At the GGA-PBEsol level, fluorite-type SnO2 (Fm-3m) (constrained to the ZrO2 lattice) (remark: doubtful: the gap is so narrow that the bands may be inverted) shows a hole effective mass mh* harmonically averaged over directions of 1.046 m_0.
At the LDA level, Na2TiMoO6 (R3) (-3% biaxial strain in the (0001) plane) shows a volume per atom of 10.5 Å^3/atom.
At the PET-OMat-S (machine-learned potential) level, fcc Fe (Fm-3m) (remark: not the ground state) shows a volume per atom of 10.3 Å^3/atom. In the lab, it shows a volume of 11.89 Å³/atom (diffraction).
At the LDA level, CaMnSnO4 (Imma) shows a magnetic moment per atom of 0.69 μB per atom.
At the GGA-PBE level, ordered Ba0.5Ca0.5HfO3 (I-42m) shows a volume per atom of 14.0 Å^3/atom.
According to GGA-PBEsol, MgGeSb2 (R3m) has a volume per atom of 31.5 Å^3/atom.
According to GGA-PBEsol, MgSnPbBr6 (P312) (at 6 GPa) has a calculated band gap of 1.51 eV.
At the PBE+SOC level, Nb4VC2N3 (P-6m2) (-0.75% uniaxial strain parallel to [11-20]) shows an electronic density of states near the Fermi level (within about 0.2 eV) of 0.485 states/eV per atom.
At the LDA level, In2AlAs2Sb (P3m1) shows a bulk modulus B of 59 GPa.
At the rev-vdW-DF2 level, TaMoSe4 (P-6m2) (-0.8% uniaxial strain parallel to [11-20]) shows a volume per atom of 21.2 Å^3/atom.
According to GGA-PBE, ordered In0.5Al0.5P0.5As0.5 (R3m) ([1-100], [0001] shear strain component = +6.75%) (remark: without LO-TO splitting) has a top zone-centre optical mode of 372 1/cm.
At the PET-OMAD-S (machine-learned potential) level, Hf3SnO8 (Pmm2) shows a volume per atom of 11.1 Å^3/atom.
At the GGA-PBE level, GeVCSn (Pmm2) shows a volume per atom of 19.1 Å^3/atom.
According to LDA, Ag2VNbO6 (Fm-3m) has a hole effective mass mh* harmonically averaged over directions of 1.524 m_0.
At the GGA-PBEsol level, ordered In0.8Ga0.2P0.2As0.8 (R3m) (+1.2% uniaxial strain parallel to [0001]) shows an average transverse strain of -0.275 %.
According to GGA-PBE, laurite (RuS2) (-4.5% [111] uniaxial strain, lateral dimensions fixed) has a ΔE vs. the undeformed cell of 31.32 meV atom⁻¹ and a σ_uniaxial (tensile > 0) of -15.07 GPa.